Formula  Space group  Case  Theory  Remark  Highest optical phonon frequency at Γ [1/cm]  expt.
Ag2HSeI  P21/m  in the unit cell of K2HSeI  DFT-r2SCAN  without LO-TO splitting  2357  -
LaCuO3  R-3c  -  PET-OMAD-S (machine-learned potential)  without LO-TO splitting  531  -
Ag4Cl3Br  I-42m  -  r²SCAN+D3(BJ)  without LO-TO splitting  204  -
Pb4CdSe2Te3  R3m  -  GFN1-xTB (tight binding)  without LO-TO splitting  178  -
MgCd2ZnO4  Pmm2  -  DFT-r2SCAN  without LO-TO splitting  520  -
TiWTaC3  P3m1  -  SevenNet-l3i5 (machine-learned potential)  without LO-TO splitting  641  -
CaO  -  under biaxial strain of -2% in the (110) plane  DFT-r2SCAN  without LO-TO splitting  341  unstrained CaO (Fm-3m): highest zone-centre phonon 295 cm⁻¹ (infrared dielectric response)
TiIn3  I4/mmm  -  HSE12s  without LO-TO splitting  201  -
ZrMoN  P4/nmm  -  optB88-vdW  without LO-TO splitting  535  -
cuprite Cu2O  -  -  DFT (LDA)  without LO-TO splitting  680  highest zone-centre phonon 79 meV (Γ4- (Γ15-) mode)
La2Rh  R-3m  under biaxial strain of -1.6% in the (0001) plane  DFT-HSE06  without LO-TO splitting  129  -
beta-BeO  -  under 2.5 GPa pressure  DFT-PBEsol  without LO-TO splitting  976  BeO (bromellite, P63mc) at ambient pressure: highest zone-centre phonon 1097 cm⁻¹ (Raman)
Zn4SSeTe2  I-42m  -  Stillinger-Weber (force field)  without LO-TO splitting  410  -
SrNiTeO6  P312  under biaxial strain of +2.4% in the (0001) plane  DFT-PBEsol  without LO-TO splitting  661  -
Sc4In3N7  R3m  -4.5% uniaxial strain along [0001], other dimensions held  DFT-r2SCAN  without LO-TO splitting  671  -
ScRhGa  P-6m2  -  PET-MAD-S 1.6 (machine-learned potential)  without LO-TO splitting  235  -
CsYSnCl6  P312  under biaxial strain of -0.75% in the (0001) plane  DFT-r2SCAN  without LO-TO splitting  254  -
MgHfN2  I41/amd  -  DFT-PBEsol  without LO-TO splitting  566  -
NbCr2C2N  Amm2  -  DFT-r2SCAN  without LO-TO splitting  659  -
TaNiP  P63/mmc  -  DFT-PBEsol  without LO-TO splitting  492  -
Sr2CuInO3S  P4/nmm  -  DFT-PBEsol  without LO-TO splitting  649  -
La3NiAg2  P4/mmm  in the unit cell of Y3NiAg2  MACE-MPA-0 (machine-learned potential)  without LO-TO splitting  131  -
WSi  P213  in the unit cell of CrSi  DFT-PBEsol  without LO-TO splitting  584  -
MgPd5  Cmmm  under 4.5 GPa pressure  DFT-HSE06  without LO-TO splitting  268  -